Calculated properties

compound; symmetry; case; theory; result; measured
HfSiC₂; P3m1; -; LDA (VWN); calculated smallest direct gap 1.277 eV; -
hexagonal titanium diboride; -; +1.2% uniaxial strain parallel to [11̄00]; DFT-PBEsol; "lowest zone-centre optic mode frequency (negative when imaginary) 513.9 1/cm; e-ph coupling constant 0.112; electron mean free path λ (300 K) 41.34 nm"; -
GaAlO3; R3m; -1% biaxial strain in the (0001) plane; PBE+D3(BJ); "lattice parameter a 2.989 angstrom; c lattice constant 20.16 angstrom; density 4.621 g/cc; mean distance to the closest neighbouring atom 1.849 angstrom; minimum first-shell distance around Ga 1.831 angstrom; distance from Ga to its farthest first-shell neighbor 1.839 angstrom"; -
6H-silicon carbide; P6₃mc; -; DFT-PBEsol; calculated smallest direct gap 3.027 eV; SiC (cubic, F-43m): smallest direct gap = 6.0 eV (300 K)
fluorite-type lanthanum dihydride; -; under biaxial strain of +2% in the (001) plane; DFT (LDA); volume per atom 14.5 Å3/atom; unstrained LaH2 (Fm-3m): volume = 15.09 Å³/atom (diffraction)
AlGa₂N₃; P3m1; under biaxial strain of +1% in the (0001) plane; DFT-PBEsol; volume per atom 11.3 Å3/atom; -
ZnSiN₂ (zinc silicon nitride); P3m1; under biaxial strain of +1% in the (101̄0) plane; DFT-PBE; volume per atom 10.9 Å3/atom; -
zincblende indium(III) phosphide; -; -; PET-OMAD-S (machine-learned potential); bulk modulus B 63 GPa; bulk modulus = 72.47 GPa